Calculated properties

| crystal | symmetry | system | theory | remark | result | measured |
|---|---|---|---|---|---|---|
| the aqueous oxidation of the Ge-Si bond of Ge(SiH3)2F-SiH3 (a cluster model of SiGe) by HO2⁻ | - | 3 further explicit waters, etchant at 1 mol/L, multistep oxidation | PBE0-D3(BJ)/SMD//B3LYP-D4 | this method missed its lab check | Gibbs free energy of association of the separated reactants into the reactant complex at 25 °C 13.0 kJ/mol; ΔG(IM1) vs. separated reactants (bond intact, 25 °C) -8.4 kJ/mol; relative free energy of TS2 at 25 °C (Ge-Si cleavage, separated reactants taken as zero) 13.0 kJ/mol; G(INT2) − G(separated reactants) at 25 °C (bond cleaved, no new bond in its place) -6.7 kJ/mol; Gibbs energy of the third transition state relative to the separated reactants (Ge-O forms and O-O breaks, 25 °C) 21.6 kJ/mol; Gibbs energy ΔG of the post-reactive complex relative to the reactants at infinite separation (25 °C) -431.5 kJ/mol | - |
| amorphous InGaZnO4 cooled from the melt at 3 K/ps | - | Zn atom (bonded to 4 O; 2.99 Å from the defect) at interstitial H (charge +1; as a hydroxyl; nearest metals Zn at 2.4 Å, In at 2.6 Å, In at 2.7 Å, Zn at 2.9 Å and Zn at 3.0 Å) | LAK on r²SCAN geometries | such values missed their lab check; a learned potential made the glass | ⁶⁷Zn quadrupole coupling constant (C_Q) -8.4 MHz | - |
| one Hf atom on a free-standing pristine HfSe2 monolayer with the octahedral 1T structure | - | - | r²SCAN+rVV10 | this method missed its lab check; may not be converged | −ΔE_ads at the most stable site, relative to the free atom 4.51 eV; energy at the penetration transition state, referenced to the free atom -2.82 eV; most favorable site energy measured from bulk hafnium 2.18 eV; ΔETS for passing through the sheet (ref. bulk Hf) 3.86 eV | - |
| amorphous phase of In-Ga-Zn-O with 3:1:1 cation stoichiometry | - | O atom (bonded to 2 In and 1 Ga at 1.78 to 2.12 Å), defect-free, quenched sample 4 | LAK on r²SCAN geometries | such values missed their lab check; a learned potential made the glass | nuclear quadrupole coupling constant C_Q of ¹⁷O 4.97 MHz | - |
| step c-[CCH2CH2CHCHCH2CH2CH](ad) → c-[CCH2CHCHCHCH2CH2CH](ad) + H(ad) on the Si-terminated (011) facet of IrSi (b < a < c) | - | - | r²SCAN+rVV10//rev-vdW-DF2 | not checked against measurements | ΔEr (each adsorbed species calculated separately) 0.10 eV | - |
| InAs (space group F-43m) doped with Mg to 1.1×10²¹ cm⁻³ (6.25% substitution of In) | - | periodic array of neutral dopants, at the undoped r2SCAN+rVV10 lattice, no spin-orbit coupling | HSE06 on r²SCAN geometries | this method missed its lab check | theoretical bandgap shift upon doping, measured between the host-like band edges 0.126 eV | - |
| AlN (wurtzite), Be content 8.33% and Ti content 8.33% of cation sites | - | stress-free, one quasi-random Al40Be4Ti4N48 cell, single domain | r²SCAN+rVV10 | not checked against measurements | elastic constant C11 382 GPa; elastic constant C12 141 GPa; elastic constant C13 117 GPa; elastic constant C33 330 GPa; elastic constant C44 115 GPa | - |
| Ta_Rh defect 4.3 Å beneath the Al/Rh-terminated (110) surface of RhAl | - | - | BEEF-vdW on rescaled rev-vdW-DF2 geometries | the same calculation in rev-vdW-DF2 missed its lab check on pure metals | formation energy of substitutional Ta on the Rh site (referenced to the elemental solids) 3.47 eV | - |
| the third transition state in the aqueous cleavage of the Ga-As bond of Ga(OH)2(H2O)-AsH2 (a cluster model of GaAs) by H2SO4 | - | 3 further explicit waters, etchant at 1 mol/L, its parts already together, a path on which the metal first binds the new group; at this point: Ga-As breaks | ωB97M-V/SMD//B3LYP-D4 | - | WBI of the Ga–As bond to the leaving group 0.19; IAO charge on the central Ga atom 1.29 e; leaving-arsenic IAO charge 0.18 e | - |
| CaSi | Cmcm | Si substituting for Ca in an off-center position | PBEsol + dilute-defect thermodynamics | not checked against measurements | effective E_f of the defect in stoichiometric material at low T 1.94 eV | - |
| YAG (Y3Al5O12) | Ia-3d | Mg on Y's site, with the pure elements as reservoirs | rev-vdW-DF2 with HSE06 band edges | not checked against measurements | formation energy for EF in the middle of the band gap 3.82 eV; lowest-formation-energy charge state at midgap -1 e | - |
| wurtzite AlN with Mg on 16.7% of the cation sites and Ta on 8.33% of the cation sites | - | (0001) film at +1% biaxial strain, one quasi-random Al36Mg8Ta4N48 cell | r²SCAN+rVV10 | - | effective coordination of Al atoms 3.9; mean bond length of aluminum atoms 1.902 Å; effective coordination of Mg atoms 3.9; mean bond length of magnesium atoms 2.058 Å; effective coordination of Ta atoms 3.9; mean bond length of tantalum atoms 1.948 Å | - |
| ligand-exchange reaction [Cu(H2O)4]⁺ + C2H4N4 → [Cu(C2H4N4)(H2O)2]⁺ + 2 H2O in aqueous solution | - | ligand, in any protonation state: 3-amino-1,2,4-triazole | ωB97M-V/C-PCM//B3LYP-D4 with no outer waters | the same calculation in ωB97M-V/SMD missed its lab check | log10 of the stability constant at 25 °C 6.9 | - |
| bare Ru(0001) | - | ordered monolayer of the thiol C11H25NS (R-SH → RS* + ½ H2, R = 11-aminoundecyl), 3.97 molecules per nm², 1 per cell | r²SCAN+rVV10 on rev-vdW-DF2 geometries | not checked against measurements | ΔE_rxn per molecule (vs uncoated surface + gas, negative if favourable) -3.34 eV; bare-surface work function Φ0 5.17 eV | - |
| gas-phase dissociative electron attachment e⁻ + MoCl3(OtBu) → MoCl3⁻ + OtBu | - | - | B2GP-PLYP-D3(BJ)//ωB97X-D3(BJ) | not checked against measurements | thermodynamic threshold energy at 0 K 1.33 eV | - |
| the third intermediate in the aqueous cleavage of the Si-N bond of Si(NH2)2(OH)-NHSiH3 (a cluster model of silicon nitride) by F⁻ with NH4⁺ | - | 3 further explicit waters, etchant at 1 mol/L, its parts already together, associative path; at this point: adduct | ωB97M-V/SMD//B3LYP-D4 | - | WBI of the Si–N bond to the leaving group 0.74; IAO charge on the central Si atom 1.77 e; leaving-nitrogen IAO charge -1.18 e; Wiberg index of the Si–F bond just formed 0.46 | - |
| CdCl2-type NiI2 | - | - | rev-vdW-DF2 | open d shells are described poorly without a U; only collinear orders in a small cell were searched | total magnetization per formula unit 0.00 Bohr magnetons; largest site-resolved magnetic moment 1.20 Bohr magnetons | ordered moment = 1.6 μB (for Ni, at 4.2 K) |
| transformation of surface-bound Mo(NH2)Cl4 into surface-bound Mo(HCl)(NH)Cl3 on the Mo/N-terminated (001) facet of β-phase Mo2N | - | - | rev-vdW-DF2 | this method missed its lab check | reaction barrier measured from the adsorbed reactant 1.61 eV | - |
| reaction SiH2(OH)-SiH3 + F⁻ (Si-Si cleavage, aqueous, Si cluster model) | - | 3 further explicit waters, etchant at 1 mol/L, associative path | ωB97M-V/C-PCM//B3LYP-D4 | this method missed its lab check; in ωB97M-V/SMD it lies below a neighboring minimum, so is no barrier from that side | free energy of the H-transfer transition state TS3 relative to the isolated reactants at 25 °C 36.0 kJ/mol | - |
| polar orthorhombic ZrO2 (space group 29) with a cation-site Ge fraction of 6.25% | - | (111) film at 0% biaxial strain, one quasi-random Zr30Ge2O64 cell, single domain, axis 1 the long one and 3 along the polarization as counted from fluorite | r²SCAN+rVV10 | not checked against measurements | piezoelectric stress coefficient e33 -1.99 C m⁻²; piezoelectric stress coefficient e31 -2.33 C m⁻²; piezoelectric stress coefficient e32 -2.21 C m⁻²; piezoelectric stress coefficient e15 -0.40 C m⁻²; piezoelectric stress coefficient e24 0.96 C m⁻² | - |
| pristine Ir(111) | - | C atom (in C2H6N; bonded to 3 H and N; one of 2 alike) of reacted ZrCp(NMe2)3 (split into C9H17N2Zr (on Ir) and C2H6N (on Ir)), coverage 0.98 per nm² | RPBE ΔSCF on r²SCAN+rVV10 geometries | not checked against measurements; other products may be lower | shift in carbon 1s binding energy from that of carbon bonded to 3 H and N in gaseous cyclopentadienyl tris(dimethylamino)zirconium, after addition of the adsorbate-free surface's work function -0.17 eV | - |
| aqueous equilibrium [AgI(H2O)] + I⁻ ⇌ [AgI2(H2O)]⁻ | - | - | r²SCAN-D4/SMD//B3LYP-D4 with 12 explicit outer waters | the same calculation in ωB97M-V/SMD missed its lab check; the method's mean absolute error on like measurements is 1.9 log units | log10 of the stability constant at 25 °C 5.3 | - |
| Sn-doped SiGe (F-43m, 8.7×10²⁰ cm⁻³, 3.7% of Ge sites substituted) | - | ordered alloy, periodic array of neutral dopants, at the undoped r2SCAN lattice, no spin-orbit coupling | TASK on r²SCAN geometries | the same calculation in HSE06 missed its lab check | theoretical bandgap shift upon doping, measured between the host-like band edges -0.038 eV | - |
| reaction SiCl* → Cl* + Si* on Si/Ti-terminated C54-TiSi2(131) (axes a < b < c) | - | - | rev-vdW-DF2 | the saddle is mainly another motion than the bond's breaking | Si-Cl bond length in the transition state (breaking bond) 2.11 Å; absolute value of the transition-state imaginary frequency, frozen slab 21 cm-1; net Bader charge of the adsorbate at the transition state -0.41 e; zero-point energy correction to the forward activation energy 0.00 eV | - |
| wurtzite GaN | P6_3mc | nitrogen self-interstitial, charge -1, Cs symmetry, local vibrational mode: the 2nd highest of 5, mostly of atoms other than the defect's N | HSE06 at r²SCAN's lattice | - | wave number within the harmonic approximation 919 cm-1 | - |
| fluorine substituting for oxygen in amorphous indium zinc oxide with In:Zn = 1:3 | - | at an O site originally bonded to Zn at 1.95 Å, Zn at 2.00 Å, Zn at 2.03 Å, In at 2.05 Å, Fermi level at the conduction band minimum, against ½F2 and ½O2 | HISS | a learned potential made the glass; not checked against measurements; one site in one model; includes a lasting rearrangement of the glass | formation energy in charge state -1 1.69 eV | - |
| clean monoclinic HfO2(-111) surface | - | C atom (bonded to 3 H and C; 2.3 Å above the adsorbate-free surface's top heavy atom) of intact adsorbed AlEt3, coverage 0.76 per nm² | r²SCAN on r²SCAN+rVV10 geometries | - | Q_Bader of C (ground state) 0.04 e; Bader atomic charge q(C) in the core-hole final state, hole charge counted -1.07 e; core-hole-induced increase in the adsorbate's Bader electron count (overestimates CT) 0.09 | - |
| ZnS | F-43m | intrinsic stacking fault on (111), under 2% compressive biaxial strain in the plane, repeated every 44 Å | HSE06 on r²SCAN geometries | not checked against measurements; a shift away from the gap comes only from the repetition | theoretical band-gap shrinkage -0.003 eV; valence band maximum relative to that of the perfect crystal 0.004 eV; E_CBM − E_CBM(perfect crystal) 0.008 eV | - |
| alpha-quartz SiO2 | - | silicon-site magnesium neighboring interstitial hydrogen, net spin 1 μB at charge +2 and 0 μB at charge +1 | HISS | it has rearranged away from the named sites; the same atoms are lower as another defect; such values missed their lab check | Franck–Condon relaxation energy in charge state +2 after a vertical transition from charge state +1 1.57 eV; electron–phonon coupling strength (Huang–Rhys factor) in charge state +2, from the geometry of charge state +1 36; energy of the effective phonon mode at charge +2, 1D configuration coordinate for the +2/+1 transition 37 meV; Franck–Condon relaxation energy in charge state +1 after a vertical transition from charge state +2 1.78 eV; electron–phonon coupling strength (Huang–Rhys factor) in charge state +1, from the geometry of charge state +2 35; energy of the effective phonon mode at charge +1, 1D configuration coordinate for the +2/+1 transition 45 meV | - |
| gaseous W(CH3O)(OH)Cl2 | - | - | r²SCAN-D4//ωB97X-D3(BJ) | strong spin-orbit coupling is left out | singlet–triplet energy difference (singlet minus triplet) 14.9 kJ/mol | - |
| atomic O adlayer on Al/Ni-terminated NiAl(110) | - | 0.94 nm² cell | r²SCAN+rVV10//rev-vdW-DF2 | not checked against measurements; the surface itself rearranges; at best metastable in rev-vdW-DF2; may be far too high, as forms that rebuild the surface were set aside | E_f per adsorbate at 14.9 nm⁻² (average, referenced to O2(g)) -3.41 eV | - |
| P diffusion along the Σ9 (221)[1-10] symmetric tilt grain boundary in fcc Cu | - | - | GGA-PBEsol | the same calculation in r2SCAN missed its lab check | E_segr vs the solute in its ground-state site in bulk Cu (<0 = bound) -0.57 eV | - |